Simulation summary

| crystal | symmetry | functional | result | measured |
|---|---|---|---|---|
| α-Al2O4Sr | - | revPBE | calculated least direct gap 4.29 eV | optical gap 6.5 eV (onset of fundamental absorption in VUV spectra) |
| cubic In3Yb | No. 221 | r²SCAN+D4 | volume 24.1 Å³/atom | volume 24.60 Å³/atom (diffraction) |